Formula  Symmetry  Case  Theory  Remark  Result  measured
CoIrPt2CuAl5  Pm  on the lattice of CoIrNi2CuAl5  revTPSS  -  density of states within about 0.2 eV of the Fermi level 0.296 states/eV per atom  -
O7 Y2 Zr2  Fd$\bar{3}$m  (001) biaxial strain, ε = -1.6%  PBE0@PBE  -  theoretical smallest direct gap 5.251 eV  -
ordered W$_{0.5}$Mo$_{0.5}$S$_{1.5}$Se$_{0.5}$  -  isolated sheet  DFT-PBEsol  doubtful  electron affinity 4.31 eV  -
NbTi3O8  C2/m  -2.4% biaxial strain in the (001) plane  PET-MAD-S 1.6 (machine-learned potential)  -  energy relative to the unstrained cell 10.26 meV/atom; mean in-plane stress, positive in tension -6.548 GPa  -
Cd1 Pb1 Te2  P4/mmm  -  rVV10  -  mean Fermi velocity 4.570 10⁵ m/s  -
Au1 Li3 O1  Pm$\bar{3}$m  -  SevenNet-0 (machine-learned potential)  -  shear modulus (Hill average) 26.14 GPa; Young's modulus (Hill average) 68.01 GPa; elastic constant C11 76.52 GPa; elastic constant C12 47.20 GPa; elastic constant C44 38.48 GPa; Poisson's ratio (Hill average) 0.301  -
Al1 Ga1 In1 N3  P3m1  -  mBJ  -  theoretical band gap 1.76 eV  -
chalcopyrite ZnGeP2  I-42d  -1% biaxial strain in the (001) plane  DFT-r2SCAN  -  theoretical smallest direct gap 1.738 eV  unstrained ZnGeP2 (chalcopyrite, I-42d): smallest direct gap = 2.34 eV (298 K, at Gamma)
Al1 Li1 Lu4 Se8  F$\bar{4}$3m  (110) biaxial strain, ε = -2.4%  DFT-PBEsol  -  density 6.590 g/cm³; mean distance to the nearest neighbour 2.518 Å; shortest distance from Lu to its first shell of neighbours 2.689 Å; longest distance from Lu to its first shell of neighbours 2.839 Å; strain normal to the (110) plane 2.476 %  -
Al1 N1  -  isolated sheet  PBE0@PBE  -  theoretical smallest direct gap 5.593 eV  -
SnZnS2  -  sheet  DFT-PBEsol  doubtful  ionization energy 5.98 eV  -
Co1 Ge4 Pt3  Pm  under biaxial strain of +2.25% in the (001) plane, other dimensions fixed  DFT-r2SCAN  -  density of states within about 0.2 eV of the Fermi level 0.347 states/eV per atom; energy relative to the unstrained cell 17.84 meV/atom; mean in-plane stress, positive in tension 7.769 GPa  -
Fe1 K3 O7 Si2  P6$_{3}$/mmc  -  PBE+U  -  net moment 0.39 μB/atom  -
O4 V1 W1  Pmn2$_{1}$  (010) biaxial strain, ε = +1.5%  rSCAN  -  density of states within about 0.4 eV of the Fermi level 0.350 states/eV per atom; spin polarisation near the Fermi level 49.30 %; largest spin moment on one atom 1.687 μB  -
1T-PtSe2  P-3m1  -  DFT (LDA)  doubtful: it relaxed to a cell whose proportions differ from the given one's by over 8%; without LO-TO splitting  top optical phonon 221 cm-1  -
Cr1 N3 Ti2  C2/m  -  DFT-PBEsol  -  volume 8.9 Å³/atom  -
Ga1 In5 P6  Pm  ε_[010] = -4.5%, uniaxial  HSE06@PBE  -  theoretical band gap 1.33 eV  -
Ba1 La1 Mn2 O6  P4/mmm  -  PBE+U  -  lattice constant a 3.955 Å; lattice constant c 7.901 Å  -
rock-salt TiC  Fm-3m  at 4 GPa  GFN1-xTB (tight binding)  -  volume 9.7 Å³/atom  TiC (Fm-3m) at ambient pressure: volume = 10.13 Å³/atom (diffraction)
Zn2SSe  R3m  -  DFT-PBEsol  -  theoretical band gap 1.42 eV  -
Cr2 Mg1 O4  Fd$\bar{3}$m  -  DFT-PBE  not the ground state  density 4.274 g/cm³; mean distance to the nearest neighbour 2.000 Å; lattice constant a 8.423 Å; mean distance from the Mg site to its 4 nearest neighbours 1.995 Å  density = 4.4 g/cm³ (spinel), a = 8.32 Å (H1_1 (spinel type), diffraction)
F10 Mn1 V1 Zn2  P2$_{1}$/c  -  DFT-r2SCAN  -  theoretical gap between filled and empty bands at the mesh's k-points, which can be wider than the band gap (0 if under 0.1 eV) 0.00 eV  -
ordered Ba$_{0.5}$Ca$_{0.5}$HfO$_{3}$  I$\bar{4}$2m  at p = 4.5 GPa  r2SCAN+D3(BJ)-ATM  -  volume 13.3 Å³/atom  -
ordered ReW$_{0.5}$Mo$_{0.5}$Te$_{4}$  Pm  at p = 1.5 GPa  PBE+D3(BJ)  -  lattice constant a 6.279 Å; lattice constant b 3.403 Å; lattice constant c 13.36 Å; density 9.781 g/cm³; mean distance to the nearest neighbour 2.691 Å; shortest distance from Te to its first shell of neighbours 2.651 Å  -
C1 N2 Ti3  C2/m  (001) biaxial strain, ε = -3%  GFN1-xTB (tight binding)  -  energy relative to the unstrained cell 23.93 meV/atom; mean in-plane stress, positive in tension -14.54 GPa  -
Al1 Ga2 N3  P3m1  -  DFT-PBE  -  volume 11.4 Å³/atom  -
NiAs-type MoN  P63/mmc  +0.5% uniaxial strain along [0001]  MACE-MPA-0 (machine-learned potential)  -  volume 10.3 Å³/atom  unstrained MoN (P63mc): volume = 10.01 Å³/atom (diffraction)
ordered Ge$_{0.75}$Sn$_{0.25}$  P$\bar{4}$m2  -  DFT-PBEsol  doubtful: the k-mesh, or the interpolation on it, may be too coarse  shear modulus (Hill average) 29.83 GPa; Young's modulus (Hill average) 76.47 GPa; elastic constant C11 93.78 GPa; elastic constant C12 38.97 GPa; elastic constant C13 42.99 GPa; elastic constant C33 88.00 GPa  -
ordered Hf$_{1.5}$Ti$_{1.5}$N$_{2}$  R32  -  DFT-PBEsol  -  density of states within about 0.2 eV of the Fermi level 0.405 states/eV per atom  -
LaScSi  I4/mmm  -  DFT-PBEsol  -  density 4.824 g/cm³; mean distance to the nearest neighbour 2.957 Å; lattice constant a 4.280 Å; lattice constant c 15.93 Å; mean distance from the Si site to its 9 nearest neighbours 3.038 Å  c = 16.051 Å (300 K, neutron powder diffraction)
Rb3Bi  Fm-3m  at 2 GPa  HSE06+D3(BJ)  -  theoretical band gap 1.04 eV  -
Si3Sb4  Fd-3m  -  DFT-r2SCAN  -  energy of formation 0.41 eV/atom  -